1. MnCo4B2P in I4/mcm: r2SCAN volume 9.5 Å³ per atom
2. calcium rhodium boride CaRh3B2 in P6/mmm: r2SCAN formation energy -0.69 eV per atom
3. LiAlH4 in C2221: HSE06 theoretical band gap 6.50 eV
4. cobalt technetium fluoride CoTcF6 in R-3: r2SCAN density 4.43 g/cm³, cohesive energy 4.43 eV/atom
5. zircon-type titanium orthosilicate, no spin: r²SCAN+rVV10 formation energy -3.12 eV per atom
6. SrCl2·2H2O in C2/c: r²SCAN+rVV10 theoretical least direct gap 5.89 eV
7. LaCoSi3 in I4mm: r2SCAN density 5.60 g/cm³, cohesive energy 5.15 eV/atom, states at Fermi level 0.37 per eV per atom
8. lithium cadmium vanadium fluoride LiCdVF6 in P-31c, element: Li: r²SCAN+U mean binding energy of the Li 4.17 eV per atom, mean voltage for removing all the Li 4.17 V, swelling with the Li, against the emptied crystal 0.4 %, energy above rivals with all the Li removed -17 meV per atom, mean voltage of taking out all its Li 4.17 V
9. Rb2SnAs2S6 in P-3: HSEsol net magnetic moment 0.00 μB per atom
10. Tl2TeBr6 in I4/m: HSE06 theoretical band gap 2.62 eV [lab value: Tl2TeBr6 (P4/mnc): optical gap = 2.06 eV (optical)]
11. intermetallic KAu4In2 in I4/mcm, no spin: r2SCAN theoretical band gap 0.00 eV
12. molybdenum nickel ruthenium phosphide Mo2NiRuP2 in P-62m: r2SCAN volume 12.8 Å³ per atom
13. MnFeGaGe2 in P3m1: r2SCAN bulk modulus 91 GPa
14. Gd2O3 (gadolinia) in Pnma: PBE density 8.74 g/cm³, energy above competing phases 111 meV/atom, cohesive energy 6.70 eV/atom [lab value: Gd2O3 (Ia-3): density = 7.407 g/cm³ (291 K, pycnometry)]
15. MoSi2O5(PO4) in Ccc2: r²SCAN+U volume 12.9 Å³ per atom
16. InTeBr in P21/c: r²SCAN+rVV10 density 5.14 g/cm³, energy above competing phases -10 meV/atom, cohesive energy 2.90 eV/atom
17. CrB3O6 in Fdd2: PBE density 3.48 g/cm³, energy above competing phases 124 meV/atom, cohesive energy 6.31 eV/atom
18. potassium sodium manganese iodide K2Na3Mn2I9 in R3: r2SCAN formation energy -1.24 eV per atom
19. ThTeO4 in P2/c: r²SCANh theoretical least direct gap 3.24 eV, density 8.16 g/cm³, energy above competing phases 225 meV/atom
20. Ra2LuNbO6 in R-3m: r2SCAN formation energy -3.30 eV per atom
21. strontium manganese tungsten oxide Sr2MnWO6 in P2_1/c: r2SCAN largest atomic moment 4.12 μB, magnetisation 0.00 T, lead of parallel spins over the best other order -21 meV per magnetic atom [lab value: ordered moment = 4.54 μB (for Mn, 2.4 K, neutron powder diffraction)]
22. lead tin telluride Pb4SnTe5 in R-3m: r²SCAN+rVV10 density 7.81 g/cm³, energy above competing phases 3 meV/atom, cohesive energy 3.29 eV/atom
23. intermetallic NbRhSn in F-43m: r²SCAN+rVV10 volume 19.4 Å³ per atom [lab value: volume = 19.21 Å³/atom (diffraction)]
24. Hg2SiO4 in I41/a: an optimally tuned hybrid (PBE-based, with a spin-orbit correction) theoretical excess of the least direct gap over the band gap, by the optimally tuned hybrid 0.35 eV
25. CeScS2 in P-3m1: PBE formation energy -1.85 eV per atom
26. intermetallic Li2RhBi3 in R-3c: the learned potential PET-MAD, at its own relaxed structure and not DFT's volume in a learned potential, at its own relaxed structure 21.59 Å³ per atom, formation energy in a learned potential, at its own relaxed structures -0.250 eV per atom, energy above rivals in a learned potential, at its own relaxed structures 150 meV per atom
27. Rb2TiF6 in P-3m1: r²SCAN+rVV10 net magnetic moment 0.00 μB per atom
28. tantalum rhenium palladium selenide Ta13Re3PdSe2 in I4mm, no spin: r²SCAN+rVV10 volume 17.4 Å³ per atom
29. SnClF in Pnma: r²SCAN+rVV10 density 4.16 g/cm³, energy above competing phases 28 meV/atom, cohesive energy 3.72 eV/atom
30. KCO2F in Pnma: PBE0 formation energy -1.91 eV per atom
31. Pb2ZrTiO6 in R3m: vdW-DF-cx density 8.08 g/cm³, energy above competing phases 16 meV/atom
32. Mn2Pt8Si3 in I4/mmm: r2SCAN volume 15.2 Å³ per atom